Computed values

Crystal  Symmetry  System  Theory  Result  experiment
CaMgSe2  R3m  -  DD-RSH-CAM  theoretical minimum vertical band gap 3.644 eV  -
wurtzite CdSe  P6_3mc  +1% isotropic strain within the (10-10) plane  HSE06 hybrid DFT  theoretical minimum vertical band gap 1.491 eV  unstrained CdSe (P63mc): band gap 1.7 eV (300 K)
AlInN2  Pmc2_1  -  r2SCAN meta-GGA  theoretical minimum vertical band gap 1.797 eV  Al0.5In0.5N (alloy, wurtzite, P63mc): optical gap 2.56 eV (film, sputtered on sapphire, degenerate n-type 10^20-10^21 cm-3, Burstein-Moss shifted)
Cd2HgZnS4  R3m  +3% uniaxial strain along [1-100], other dimensions held  DSH+SOC  theoretical minimum vertical band gap 1.842 eV  -
Mg3Hf2TiIr3Al3  Imm2  +0.75% isotropic strain within the (001) plane  DD-PBE0  theoretical minimum vertical band gap 1.531 eV  -
BaAg2SnS2Se2  C2  -  r2SCAN meta-GGA  theoretical minimum vertical band gap 1.001 eV  -
PbPtS3Se  C2/m  same cell size and shape as SnPtS3Se  TASK  theoretical minimum vertical band gap 0.385 eV  -
ScZr2NbO8  I-4  -  GW (G0W0 from r2SCAN)  theoretical minimum vertical band gap 5.193 eV  -
CaGeF6  Fm-3m  -  TASK  theoretical minimum vertical band gap 9.073 eV  -
cubic BN  -  +1.2% axial strain in the [001] direction  HISS  theoretical minimum vertical band gap 11.58 eV; strain energy per atom 2.091 meV per atom; uniaxial normal stress (compression negative) 9.742 GPa  BN (hexagonal layered, P63/mmc): smallest direct gap 6.36 eV (film, 300 K, photocurrent excitation spectroscopy)
Cs2AuAs  Cmcm  -  TASK  theoretical minimum vertical band gap 1.919 eV  -
SnTiSSe3  P3m1  -  sX-LDA  theoretical minimum vertical band gap 0.835 eV  -
Cd2Ge2AsP3  C2  -2% axial strain in the [100] direction  r2SCAN meta-GGA  theoretical minimum vertical band gap 0.959 eV  -
CdHgZn2Te4  P-42m  -  evGW0@r2SCAN  theoretical minimum vertical band gap 1.332 eV  -
Al5C3N  P63mc  +3% biaxial strain in the (10-10) plane  evGW0@r2SCAN  theoretical minimum vertical band gap 2.484 eV  -
AgLiCu2Br4  I222  same cell size and shape as KLiCu2Br4  MS-PBEl  theoretical minimum vertical band gap 1.280 eV  -
AgAlS2  R-3m  -  HSE06 hybrid DFT  theoretical minimum vertical band gap 3.206 eV  AgAlS2 (chalcopyrite, I-42d): band gap 3.13 eV
CaIn2O4  Fd-3m  -  HSE06 hybrid DFT  theoretical minimum vertical band gap 3.581 eV  CaIn2O4 (orthorhombic, Pnma): band gap 3.88 eV (powder, diffuse reflectance)
TiIrBi  F-43m  under 2 GPa  TASK  theoretical minimum vertical band gap 1.323 eV  -
Cs2K2OBr2  I4/mmm  -  HSE06 hybrid DFT  theoretical minimum vertical band gap 2.467 eV  -
Cd2Zn4S3Se3  P3m1  +1% biaxial strain in the (10-10) plane, other dimensions held  HSE06 hybrid DFT  theoretical minimum vertical band gap 1.638 eV; strain energy per atom 2.081 meV per atom; average in-plane stress (σxx + σyy)/2 (tensile > 0) 1.397 GPa  -
CsNbS2  P-6m2  -  HSE06 hybrid DFT  theoretical minimum vertical band gap 1.251 eV  -
Sc5AuS8  F-43m  same cell size and shape as Sc5AgS8  B1WC  theoretical minimum vertical band gap 1.916 eV  -
LiH  R3m  -4.5% isotropic strain within the (0001) plane  HSE06 hybrid DFT  theoretical minimum vertical band gap 4.291 eV; strain energy per atom 12.62 meV per atom; average in-plane stress (σxx + σyy)/2 (tensile > 0) -6.119 GPa  -